Calculated properties

* B3 BeS: PBEsol (remark: without LO-TO splitting) highest optical phonon frequency at Γ 575 1/cm
* CaC2 (I4/mmm), +2.4% biaxial strain in the (100) plane: PET-OMAD-S (machine-learned potential) volume per atom 16.0 A^3/atom [experimental value: unstrained CaC2 (P-1): volume 16.32 Å³/atom (diffraction)]
* AlB2-type HfB2 (P6/mmm): revPBE mean density of states in a window of roughly ±0.2 eV centred on E<sub>F</sub> 0.099 states/eV per atom
* hcp Cd (P63/mmc): PET-OMAD-S (machine-learned potential) volume per atom 21.0 A^3/atom [experimental value: volume 21.59 Å³/atom (diffraction)]
* Ba<sub>2</sub>TeSe (P4/mmm, #123): B3PW91 calculated bandgap 2.69 eV
* CaCu5-type YCu<sub>5</sub>: PET-OMAD-S (machine-learned potential) elastic stiffness coefficient c<sub>44</sub> 44.76 GPa, Hill-averaged Poisson ratio 0.321, polycrystalline P-wave velocity 4.703 km s⁻¹, transverse sound velocity v<sub>t</sub> of the polycrystalline aggregate 2.415 km s⁻¹, elastic Debye temperature θ<sub>D</sub> 331.9 K
* HfZrCAs (P3m1, #156): PBE volume per atom 16.3 A^3/atom
* B2 LuAu, biaxial ε<sub>∥</sub> = +3%, (001) plane: r2SCAN volume per atom 22.1 A^3/atom [experimental value: unstrained LuAu (Pm-3m): volume 21.35 Å³/atom (diffraction)]
* zinc blende ZnS, -0.8% strain applied along the [111] axis: PBE+D3(BJ) E<sub>strained</sub> − E<sub>unstrained</sub> 0.467 meV/atom, uniaxial normal stress (compression negative) -0.840 GPa
* TaHfCN (P4/mmm, #123): r2SCAN volume per atom 11.4 A^3/atom
* CdCSe<sub>3</sub> (R-3c, #167): PBEsol bulk modulus 46 GPa
* RuCoSi2 (P4/mmm), on the lattice of RuCoAl2: PBE elastic Debye temperature θ<sub>D</sub> 376.3 K
* ZnO, uniaxially strained by +2.25% along [0001], zero transverse strain: GW (G0W0@PBE) calculated minimum direct energy gap 1.739 eV [experimental value: unstrained ZnO (P63mc): band gap 3.4 eV (0 K)]
* graphite (C) (P63/mmc), +1.2% biaxial strain in the (0001) plane: rev-vdW-DF2 elastic stiffness coefficient c<sub>44</sub> 12.22 GPa, E<sub>strained</sub> − E<sub>unstrained</sub> 8.744 meV/atom, avg. in-plane stress (+ = tension) 14.10 GPa, Hill-averaged Poisson ratio 0.175 [experimental value: unstrained C (P63/mmc): C44 4.95 GPa (single crystal, 300 K); unstrained C (graphite, P63/mmc): Poisson's ratio 0.31 (polycrystal, 298 K, isotropic graphite, extrapolated to zero porosity)]
* Sr<sub>2</sub>ZnN<sub>2</sub> (I4/mmm, #139): PBEsol shear modulus (VRH average) 37.69 GPa, VRH-averaged elastic modulus E 96.50 GPa, elastic stiffness coefficient c<sub>11</sub> 128.0 GPa, elastic stiffness coefficient c<sub>12</sub> 35.59 GPa, elastic stiffness coefficient c<sub>13</sub> 39.14 GPa
* KPbAs (P63/mmc): PBEsol mean density of states in a window of roughly ±0.2 eV centred on E<sub>F</sub> 0.559 states/eV per atom